First-principles data

As measured, PbBr2 (Pnma) has a band gap of 4.1 eV (8 K, two-photon excitation spectroscopy). When cotunnite-type PbBr2 (Pnma, No. 62) is calculated with HSE, the calculated band gap is 4.0 eV.
Experiment gives Bi2Te1.5S1.5 (alloy, R-3m) a band gap of 0.2 eV (ARPES at 10-80 K). We ran HSE on ordered Bi2Te1.5S1.5 (Cm, No. 8) and found that its calculated band gap is 0.6 eV.